Compound  Space group  System  Theory  Remark  Result  experimental value
Ga2SeS  P3m1, trigonal  two-dimensional crystal, 1 layer  PBE+D3  -  cleavage energy 0.3 J/m^2  -
Sb4Se3Te3  -  two-dimensional crystal  DFT (PBEsol)  -  electron affinity 4.8 eV  -
palladium ditelluride(11-20) surface  P-3m1, trigonal  6.1 Å film  PET-MAD-S 1.6 (machine-learned potential)  -  γ_surf 0.5 J/m^2  -
CdZnO2  P3m1  N substituting for O (next to 1 Cd and 3 Zn), 12.5% N  RPBE  doubtful  net spin magnetization integrated over the cell 0.987 μB; maximum local spin moment 0.477 μB  -
Ga2Al3As4Sb  R3m, rhombohedral  Si substituting for Al (site 1 of 3), 1 in 12  PET-MAD-S 1.6 (machine-learned potential)  -  substitutional energy 1.4 eV  -
InAlS3  Cm  sheet, 1 layer  PBE+D3(BJ)  -  avg. NN distance r_NN 2.397 Å; thickness d from the bottommost to the topmost atom 5.914 Å; lattice parameter a 3.668 Å; lattice parameter b 6.301 Å  -
Ga2NP  R3m, rhombohedral  O substituting for N, 1 in 7  rSCAN  doubtful: it includes the strain energy of another functional's geometry  substitutional energy -1.9 eV  -
Li3Sb  Fm-3m  -  DFT (PBE)  -  calculated direct band gap 2.462 eV  Li3Sb (Fm-3m): smallest direct gap 3.1 eV (film, optical)
In3AlGaAs5(010) surface  Cm, monoclinic  4.2 Å film  DFT (PBE)  doubtful: it includes the strain energy of another functional's geometry  γ_surf 0.4 J/m^2  -
RuCuAl4  I422, tetragonal  Si substituting for Al, 1 in 16  DFT (PBEsol)  -  lattice parameter a 5.936 Å; cell parameter along the c axis 5.084 Å; average bond length at the dopant site (15 nearest neighbors) 2.935 Å; lattice volume change on a per-atom basis -0.931 %  -
Hg4ZnS5(11-20) surface  R3m, rhombohedral  8.3 Å film  HSE06+D4  -  electron affinity 4.6 eV  -
4H-Ag  P63/mmc  (0001) surface, 16.3 Å film  MS2  -  density of states within about 0.2 eV of the Fermi energy 0.293 states/eV per atom  -
Ga2TeSe  R3m, rhombohedral  -  SevenNet-0+D3(BJ) (machine-learned potential)  -  heat of formation -0.4 eV per atom  -
tin carbide  P6_3mc, hexagonal  neutral missing C atom (site 2 of 2), under +0.8% of biaxial strain in the (0001) plane, 32-atom cell  DFT (PBE)  -  calculated largest energy gap near the Fermi level 0.213 eV; calculated electronic gap between occupied and empty levels 0.000 eV  -
Ga5As4Sb  Cm, monoclinic  neutral missing As atom (site 4 of 4), 30-atom cell  DFT-LDA  -  avg. 1NN radial relaxation around the defect (+ outward, − inward) -0.364 Å; maximum displacement of a host atom from its unrelaxed position 0.621 Å  -
α-Sr2CrO4  I4/mmm  (001) surface, 12.7 Å film  r2SCAN meta-GGA  doubtful: it includes the strain energy of another functional's geometry  γ_surf 0.7 J/m^2  -
PtNiSi2  P4mm, tetragonal  neutral missing Ni atom, 32-atom cell  DFT-LDA  -  avg. 1NN radial relaxation around the defect (+ outward, − inward) -0.023 Å; maximum displacement of a host atom from its unrelaxed position 0.129 Å  -
CuNbO3(11-20) surface  R-3c, rhombohedral  7.7 Å film  DFT (PBE)  -  ionization potential (IP) 5.6 eV  -
Ge4TeSe3  R3m, rhombohedral  -  DFT (PBEsol)  -  compression modulus 46 GPa  Ge4TeSe3 (alloy, P63mc): bulk modulus 20 GPa (synchrotron powder XRD in a diamond anvil cell)
CeAgCuGe2(100) surface  I-4m2, tetragonal  4.2 Å film  DFT (PBE)  -  γ_surf 1.1 J/m^2  -
yttrium hexaboride  Pm-3m, cubic  -  optB88-vdW  doubtful: it includes the strain energy of another functional's geometry  heat of formation -0.4 eV per atom  -
orthorhombic germanium selenide  -  two-dimensional crystal, 2 layers  DFT-LDA  -  electron affinity 3.9 eV  GeSe (Pnma): electron affinity 4.27 eV (ionisation energy less the band gap)
HfSnGe2Si2N8  P1  neutral Si vacancy (site 2 of 2), 28-atom cell  r2SCAN meta-GGA  -  net spin magnetization integrated over the cell 4.001 μB  -
Na3LiCl4  Pm-3m, cubic  -  PBE+D3(BJ)  -  mean atomic volume 20 Å³/atom  -
Ge3Si  P63mc  (10-10) surface, 3.4 Å film, hydrogen-capped  PBE+D3(BJ)  -  electron affinity 3.1 eV  -
MgCdZnO3  Imm2, orthorhombic  neutral missing Cd atom, 30-atom cell, from the pure elements  DFT (PBEsol)  -  energy of formation 4.9 eV  -
1T-titanium disulfide  P-3m1, trigonal  under +1.5% of biaxial strain in the (0001) plane  PBE+D3(BJ)  -  lattice parameter a 3.407 Å; cell parameter along the c axis 5.479 Å  unstrained TiS2 (CdI2 type, P-3m1): a = 3.407, c = 5.695 Å (single crystal, X-ray diffraction)
ThCN  C2/m  Ba substituting for Th, 1 in 8  HSE06 hybrid DFT  doubtful  calculated largest energy gap near the Fermi level 2.223 eV; net spin magnetization integrated over the cell 1.999 μB; maximum local spin moment 0.240 μB  -
Cr3Fe2(100) surface  C2/m, monoclinic  5.7 Å film  DFT-LDA  -  work function 4.7 eV  -
monoclinic indium monoselenide  -  two-dimensional crystal, 2 layers  r2SCAN meta-GGA  -  electron affinity 3.8 eV  InSe (layered, R3m): electron affinity 4.45 eV (few layers)
Li4C2PN3  Amm2  (110) surface, 8.0 Å film  DFT (PBE)  -  calculated direct band gap 3.051 eV  -
Ni2In3(10-10) surface  P-3m1, trigonal  3.8 Å film  DFT (PBEsol)  -  γ_surf 1.4 J/m^2  -